Simulation summary

CoAlGeO5 (P-1), (100) surface, no spin | r2SCAN | specific surface energy: 1.27 J m⁻²
Mg2IrO4 (Imma) | r2SCAN | ρ: 6.56 g/cm³ | signed distance to the hull of all other phases (positive above): 77 meV/atom | cohesive energy of the solid: 5.16 eV/atom
Ta$_{15}$Ba$_2$O$_{32}$ (R-3, no. 148) | r²SCANh | net spin moment: 0.02 Bohr magnetons per atom
Ta$_2$InBa$_4$TlO$_{12}$ (P4/m, no. 83), O vacancy defect (Vac$_\text{O}$) | the study of a defect in HSE06 (with r²SCAN's lattice and size correction) | donor ionisation energy E$_C$ − E$_D$ calculated with HSE06: 1.71 eV | ΔE between deepest V$_{anion}$ level and nearest band edge (HSE06): 1.71 eV
(1 0 0) CuBaLiSiTe$_4$ surface (I-4, no. 82) | r2SCAN | IP: 4.84 eV
Ti$_4$ScN$_5$ (Immm, no. 71) | r2SCAN | atomic volume: 9.8 A^3/atom
NiO$_2$ (Pnnm, no. 58) | HSE06 | calculated band-gap energy: 0.58 eV
GdSn2TaV8O28 (P21/c) | HSE06 | calculated band-gap energy: 4.02 eV
Lu$_2$S$_3$ (R-3c, no. 167) | G0W0@r²SCAN | minimum over k of E$_c$(k) − E$_v$(k) in r2SCAN-based G0W0: 4.43 eV | difference between the direct and fundamental band gaps (G0W0 from r2SCAN): 0.36 eV
IrTi$_7$Sr$_{16}$O$_{31}$F (P4mm, no. 99) | r²SCANh | net spin moment: 0.00 Bohr magnetons per atom
ordered Cs$_{0.5}$K$_{0.5}$Al$_3$O$_2$N$_2$ (C222, no. 21) | r2SCAN | net spin moment: 0.00 Bohr magnetons per atom
RbGa3Te4 (P2/m) | r²SCAN+rVV10 | weighted surface energy of the Wulff shape: 0.26 J m⁻² | percentage of total facet area from the dominant form in the equilibrium morphology: 38 % | flatness of the minimum-surface-energy crystal shape: 1.25 | Wulff crystal sphericity: 0.85 | formation energy E$_f$ of 5 nm NPs: -0.521 eV/atom
Cr$_4$Rb$_2$O$_{13}$ (P2$_1$/c, no. 14) | HSE06 | calculated band-gap energy: 3.29 eV
Ag$_5$Pt$_{13}$Mg$_2$ (C2/m, no. 12) | r2SCAN | formation enthalpy: -0.26 eV/atom
BaIr2P2 (P3221), (10-12) surface | r2SCAN | specific surface energy: 1.14 J m⁻²
CoSe2 (Pbcn) | r2SCAN | modulus of elasticity in shear: 56 GPa | E-modulus: 142 GPa
α-Fe2O3 (R-3c) | r²SCAN+U | B$_0$: 215 GPa [observed: bulk modulus = 202.7 GPa (corundum type (alpha), ceramic, ultrasonic)]
ZrO (Pm-3m) | r2SCAN | ρ: 6.28 g/cm³ | cohesive energy of the solid: 6.94 eV/atom | DOS at E$_F$: 0.779 per eV per atom
PdTe2 (P-3m1), (0001) surface | r2SCAN | work function Φ: 4.83 eV
CaBa$_2$B$_2$N$_4$ (R-3m, no. 166), gap: HSE06, wavelength: 589, thickness: 500 | r²SCAN with independent particles and HSE06's gap | spread of the absorption onset energy E$_{onset}$ between polarisations: 0.03 eV | α(589 nm): 0.00 per μm | photovoltaic efficiency limit for an absorber thickness of 500 nm: 0.5 % | IPA optical dielectric constant: 4.19 | Abbe's number: 20.1
ordered LaGa$_{0.125}$Al$_{0.875}$O$_3$ (Pm-3m, no. 221) | r²SCANh | atomic volume: 10.9 A^3/atom
(2 0 1) CuAu-type PtNi surface | r2SCAN | specific surface energy: 2.00 J m⁻²
NbCaF$_6$ (R-3m, no. 166) | r2SCAN | atomic volume: 18.9 A^3/atom
ReTa$_2$N (R-3m, no. 166) | r2SCAN | B$_0$: 311 GPa